First-principles data

When unstrained Mg3Au (P63/mmc) is measured, the volume is 19.72 Å³/atom (diffraction). Mg3Au [#194] (+0.8% biaxial strain in the (0001) plane) was studied in EAM (force field), where its cell volume per atom equals 23.0 Å3/atom.
Within DFT-PBEsol, Co2Ni2PbGe [P3m1] (at 5 GPa) is found to have a cell volume per atom of 12.6 Å3/atom.
Within DFT-PBEsol, GePb7 [P-43m] is found to have a cell volume per atom of 38.3 Å3/atom.
Within rSCAN, In2AsP [P3m1] is found to have a cell volume per atom of 26.9 Å3/atom.
WC-type MoC (-0.5% uniaxial strain along [0001]) was studied in MACE-MPA-0 (machine-learned potential), where its cell volume per atom equals 10.3 Å3/atom.
Ba2MnNiO6 [#123] was studied in DFT-PBE, where its cell volume per atom equals 12.4 Å3/atom.
WCu [#123] (-3% biaxial strain in the (001) plane) was studied in PET-OMAD-S (machine-learned potential), where its cell volume per atom equals 13.3 Å3/atom.
Within DFT-PBE, PdNiGe2 [#11] is found to have a cell volume per atom of 15.2 Å3/atom.
Cs2ZrBr3I3 [R3m] (+1% biaxial strain in the (0001) plane) was studied in DFT-PBEsol, where its cell volume per atom equals 39.9 Å3/atom.
BeGeS3 [#160] (-0.8% biaxial strain in the (0001) plane) was studied in DFT (LDA), where its cell volume per atom equals 17.3 Å3/atom.
WMoO6 [Amm2] (-1.5% biaxial strain in the (001) plane) was studied in vdW-DF-C09, where its cell volume per atom equals 12.0 Å3/atom.
BaCaZr2O6 [#38] was studied in rigid-ion Morse (force field), where its cell volume per atom equals 14.4 Å3/atom.